DFT results

r²SCAN gives cubic AlAsO4 (space group F-43m) a lowest zone-centre optic mode frequency (negative when imaginary) of -113.1 cm-1. rVV10 predicts that rhombohedral Sc2Se2Te (space group R3m) has an atomic volume of 26.3 Å^3/atom. r²SCAN predicts that GeSiO4 (space group Cmmm) has an atomic volume of 8.6 Å^3/atom. PBEsol+D3(BJ) predicts that RbAgGaF6 (space group C2) (remark: doubtful: the average over energy may be far from the value at the Fermi level itself, and can even change the other way) has an electronic DOS in a window of about ±0.2 eV centered on the Fermi energy of 0.646 states/eV per atom. r²SCAN predicts that rhombohedral CsOsF6 (space group R-3) has a magnetic moment per atom of 0.38 μ_B/atom. r²SCAN predicts that orthorhombic ordered Cd0.5Mg0.5S0.75Se0.25 (space group Pmm2) (P = 3 GPa) has a lattice parameter a of 4.076 Å, a b of 4.085 Å, a c-axis lattice parameter of 11.38 Å, a density of 3.933 g/cm^3, a nearest-neighbor distance averaged over all atoms of 2.454 Å and a minimum distance from Se to its nearest neighbors of 2.513 Å. r²SCAN gives orthorhombic TaTiW (space group Imma) a bulk resistivity at room temperature of 52.1 uOhm cm. Experiment gives CdSe (P63mc) a volume of 28.05 Å³/atom (diffraction). r²SCAN gives wurtzite CdSe an atomic volume of 28.9 Å^3/atom. GGA-PBEsol predicts that AgPtSb (space group F-43m) (on the lattice of CuPtSb) has an electronic DOS in a window of about ±0.2 eV centered on the Fermi energy of 0.414 states/eV per atom, a Fermi-surface average of vF of 9.736 10⁵ m/s, a free-carrier plasma energy averaged over all directions of 7.438 eV and an orientationally averaged ρλ figure of merit of 8.639 10⁻¹⁶ Ω m². rVV10+SOC predicts that MgZnTh2N4 (space group Pmm2) has a longitudinal sound velocity vl (polycrystalline) of 4.587 km/s, a polycrystalline transverse sound velocity of 2.463 km/s and a Debye characteristic temperature from elastic data of 324.1 K. r²SCAN predicts that tetragonal LaAgSb2 (space group P4/nmm) has an electronic DOS in a window of about ±0.2 eV centered on the Fermi energy of 0.202 states/eV per atom. LDA gives monoclinic K2ScInO4 (space group P2/m) a computed minimum direct band gap of 2.996 eV.